DFT results

DFT (LDA) predicts that a neutral Al vacancy (next to 4 P) in Al4P3As in Amm2 (under -1.2% of biaxial strain in the (001) plane, 32-atom cell) (remark: doubtful) has a M_tot per cell of 0.415 μB and a largest single-site spin moment (m_max) of 0.046 μB.

DFT (LDA) gives δ-TiN an average DOS within approximately ±0.4 eV of the Fermi level of 0.418 states/eV per atom.

DFT-PBE predicts that triclinic Au1 Ga1 Ge1 Se1 Te3 in P1 has a volume per atom of 31 Å3/atom.

PBE+D3(BJ) predicts that a free-standing 2D crystal of monoclinic Hf3 S4 Se2 in C2/m (2 layers) has a cleavage energy of 0.4 J/m2.

r²SCAN+D4 predicts that hexagonal Al1 Cu1 in P-6m2 has an average DOS within approximately ±0.2 eV of the Fermi level of 0.220 states/eV per atom and a ⟨v_F⟩ of 8.499 10⁵ m/s.

vdW-DF-cx gives the (111) surface of NiSi2 in Fm-3m (12.4 Å film) a specific surface energy of 1.4 J/m2.

DFT-PBEsol predicts that O-site N (N_O) (site 3 of 3) in orthorhombic O2 Si1 in Ima2 (12.5% N) has an a-axis lattice constant of 10.08 Å, a length of lattice vector b of 8.536 Å, a lattice parameter c of 5.115 Å, an average of the 2 shortest interatomic distances from the doping site of 1.701 Å and a change in average atomic volume of 1.515 %.

DFT-r2SCAN gives neutral interstitial Li (Li_i) in rhombohedral ordered Ge0.4Si0.6 in R3m (40-atom cell, Si-rich) (remark: doubtful: it includes the strain energy of another functional's geometry) a defect formation enthalpy ΔH_f of 0.3 eV.

AM05 gives Si-site Al (Al_Si) in β-Y2Si2O7 in C2/m (25% Al) a M_tot per cell of 0.998 μB and a largest single-site spin moment (m_max) of 0.269 μB.

optB88-vdW predicts that Pt6GeGa2 in P-6 has an average DOS within approximately ±0.4 eV of the Fermi level of 0.457 states/eV per atom.

DFT-PBE predicts that the (11-20) surface plane of hcp Ir in P63/mmc (4.1 Å film) has an average DOS within approximately ±0.2 eV of the Fermi level of 1.746 states/eV per atom.

DFT-PBEsol gives gamma′-Ni3Al in Pm-3m a volume per atom of 11 Å3/atom.

DFT-r2SCAN predicts that a (001)-oriented slab of Al1 N1 (about 8 Å thick) has an a-axis lattice constant of 2.852 Å, an average nearest-neighbor distance ⟨d_NN⟩ of 2.006 Å and a vertical distance between the top and bottom atoms of 6.142 Å.

DFT-r2SCAN gives the (001) surface plane of orthorhombic S in Cmmm (7.7 Å film) an average DOS within approximately ±0.2 eV of the Fermi level of 0.449 states/eV per atom.

DFT-PBE predicts that a neutral N-site vacancy (V_N) (site 2 of 4) in trigonal ordered W0.5Mo0.5N in P3m1 (32-atom cell, from the pure elements) has a defect formation enthalpy ΔH_f of 1.2 eV.

EAM (force field) gives the (111) surface plane of cubic Al3 Cu1 in Pm-3m (6.8 Å film) a specific surface energy of 1.1 J/m2.

PET-OMAD-S (machine-learned potential) predicts that the (11-20) surface plane of wurtzite InSb in P63mc (4.6 Å film) has a specific surface energy of 0.4 J/m2.

WC gives the (111) surface of Pd in Fm-3m (17.9 Å film) an average DOS within approximately ±0.2 eV of the Fermi level of 2.195 states/eV per atom.

r²SCAN+rVV10 predicts that the (010) surface plane of orthorhombic Nb1 Sn2 in Fddd (5.0 Å film) (remark: doubtful: it includes the strain energy of another functional's geometry) has a specific surface energy of 1.3 J/m2.

PW91 gives InGa3N4 in P-43m (remark: doubtful: it includes the strain energy of another functional's geometry) a GaN–InN mixing energy (F-43m endmembers as reference) of 42.54 meV atom⁻¹.

rev-vdW-DF2 predicts that hexagonal Mo1 Se2 Te2 W1 in P-6m2 has an a-axis lattice constant of 3.419 Å and a lattice parameter c of 13.55 Å.

As measured, the (110) surface of ZnSe (F-43m) has an electron affinity of 4.12 eV ((110) face, photoemission ionisation energy minus band gap). DFT-PBE gives the (110) surface plane of zinc-blende ZnSe in F-43m (10.0 Å film) an EA of 4.0 eV.

PET-MAD-S 1.6 (machine-learned potential) predicts that tetragonal ordered K0.25Rb0.75Bi2 in P-4m2 (remark: doubtful) has a KBi2–RbBi2 mixing energy (Fd-3m endmembers as reference) of -0.451 meV atom⁻¹.

Experimentally, TaC (Fm-3m) has a formation enthalpy of -144.8 kJ/mol (rock-salt, 298 K). vdW-DF-cx gives rock-salt TaC in Fm-3m (remark: doubtful: it includes the strain energy of another functional's geometry) an E_form of -0.7 eV/atom.